Within rev-vdW-DF2, PtPdS4 (P2/m, No. 10) is found to have a density of states within about 0.4 eV of the Fermi level of 0.253 states/eV per atom.
Within PET-OMat-S (machine-learned potential), the (100) surface of D022 VAl3 (I4/mmm) (9.4 Å film) is found to have a surface energy of 1.82 J/m².
PtNiAl2 (Pmmm, No. 47) was studied in MACE-MPA-0 (machine-learned potential), where its volume equals 13.3 Å³ per atom.
Within AM05, a vanadium substitutional on Ti in rutile TiO2 (1 in 8) (remark: doubtful: it includes the strain energy of another functional's geometry) is found to have a substitution energy of 2.35 eV.
Within LDA, a nanosheet of SrPbPI (R3m, No. 160) (1 layer) (remark: doubtful) is found to have an ionization energy of 6.29 eV.
Within LDA, a neutral Re self-interstitial in Re3MoO12 (P4/mmm, No. 123) (32-atom cell, from the pure elements) (remark: doubtful: it includes the strain energy of another functional's geometry) is found to have a formation energy of 2.47 eV.
the (0001) hexagonal Na3P surface (4.4 Å film) was studied in PBE, where its surface energy equals 0.33 J/m².
The (001) surface of SnGeO4 (P21/c) (10.2 Å film) was studied in r2SCAN (remark: doubtful: it includes the strain energy of another functional's geometry), where its surface energy equals 1.68 J/m².
Within PBE, a Cu substitutional on Ge (site 4 of 4) in Ge2STe (Cm, No. 8) (1 in 16) (remark: doubtful: it includes the strain energy of another functional's geometry) is found to have a substitution energy of 0.57 eV.
the (010) InSe surface (Pnnm, No. 58) (22.1 Å film) was studied in PBEsol, where its work function equals 4.30 eV. Measurements on InSe (R3m) find a work function of 4.5 eV ((001) face, XPS secondary-electron cutoff).
Within PBEsol, neutral As on the Al site (site 2 of 5) in Ga3Al5As4Sb4 (P3m1, No. 156) (48-atom cell) (remark: doubtful) is found to have a net spin moment of the cell of 0.278 μB and a largest spin moment on one atom of 0.036 μB.
BiAsFeAlO6 (R3) was studied in PBEsol0, where its largest spin moment on one atom equals 4.239 μB.
IrRuSe4 (P2_1/c, No. 14) was studied in MACE-MPA-0 (machine-learned potential), where its formation energy equals -0.40 eV per atom.
Within LDA, Al3Ga3As2Sb4 (C222, No. 21) is found to have a volume of 26.0 Å³ per atom.
Within r2SCAN, a Mo substitutional on Nb in MgTaNbO6 (P-42_1m, No. 113) (1 in 4) is found to have a calculated widest gap near the Fermi level of 1.566 eV and a calculated gap between filled and empty levels of 0.563 eV.
Al2NP (P3m1, No. 156) was studied in PET-OMAD-S (machine-learned potential), where its volume equals 15.0 Å³ per atom.
The (11-20) surface of Cd2AsCl (P3m1) (4.4 Å film) was studied in PBE+D3, where its electron affinity equals 3.62 eV.
Pb substituting for Ga in GaAlN2 (Pmn21) (1 in 8) was studied in r2SCAN, where its calculated widest gap near the Fermi level equals 2.058 eV and its calculated gap between filled and empty levels equals 0.000 eV.
Within r2SCAN, the (0001) surface of W3Mo (R-3m) (3.7 Å film) is found to have a work function of 4.06 eV.
Neutral Ge on the Si site (site 2 of 2) in GeSi2N4 (Cc, No. 9) (28-atom cell) was studied in HSE06@PBE, where its calculated widest gap near the Fermi level equals 4.716 eV and its calculated gap between filled and empty levels equals 4.716 eV.
A Sb substitutional on Sn in Cs2SnBrI5 (I4mm, No. 107) (1 in 4) was studied in PBEsol (remark: doubtful: the moment doesn't fit the electron count, so bands are partly filled on this k-mesh), where its net spin moment of the cell equals 0.737 μB and its largest spin moment on one atom equals 0.088 μB.
Within PET-MAD-S 1.6 (machine-learned potential), TaNb3P4 (C2, No. 5) is found to have a shear modulus (Hill average) of 97.82 GPa, a Young's modulus (Hill average) of 246.2 GPa, a highest zone-centre vibration of the computed cell of 373.4 cm⁻¹, an energy of mixing from NbP and TaP in the I41md structure of -0.965 meV/atom, a Poisson's ratio (Hill average) of 0.259 and a longitudinal speed of sound in a polycrystal of 6.284 km/s.
Within PBEsol, a F substitutional on O in SnSiO4 (I-4, No. 82) (5% F) is found to have a lattice constant c of 7.477 Å, a mean distance from the doped site to its nearest neighbour of 1.626 Å and a change in volume per atom of 2.002 %.
SnPt2Se6 (C2/m) was studied in rev-vdW-DF2 (remark: doubtful: it includes the strain energy of another functional's geometry), where its formation energy equals -0.35 eV per atom.
Within PBE, the (11-20) TaNbP2 surface (P-6m2, No. 187) (10.0 Å film) is found to have a surface energy of 2.44 J/m².
Within PBE, Sn substituting for Sb in rhombohedral Sb (R-3m) (1 in 32) (remark: doubtful) is found to have a density of states within about 0.4 eV of the Fermi level of 0.201 states/eV per atom.
The (11-20) surface of CuAl (R-3m) (8.2 Å film) was studied in WC, where its work function equals 4.33 eV.
A Sn substitutional on As (next to 6 Sb) in LaSb2As3 (Amm2, No. 38) (under +1.5% of biaxial strain in the (10-10) plane (on the ordered crystal's own axes), 8.33% Sn) was studied in LDA, where its density of states within about 0.4 eV of the Fermi level equals 0.450 states/eV per atom.
the (010) beta-FeB surface (8.8 Å film) was studied in PW91, where its calculated band gap equals 0.00 eV. In the lab, bulk FeB (Pnma) shows a band gap of 0 eV (a metal, no gap).
A neutral Si vacancy (site 3 of 8) in HfTi2WSi8 (Pm, No. 6) (24-atom cell) was studied in LDA, where its density of states within about 0.4 eV of the Fermi level equals 0.316 states/eV per atom.
A Cd substitutional on Al (6-fold site) in Sc3YAl2N6 (C2, No. 5) (1 in 6) was studied in r2SCAN (remark: doubtful: the moment doesn't fit the electron count, so bands are partly filled on this k-mesh), where its net spin moment of the cell equals 0.788 μB and its largest spin moment on one atom equals 0.141 μB.
Within PBEsol, a vanadium substitutional on Ta (next to 4 Fe and 4 Ta) in Ta3Fe (Fm-3m, No. 225) (1 in 24) is found to have a substitution energy of 0.20 eV.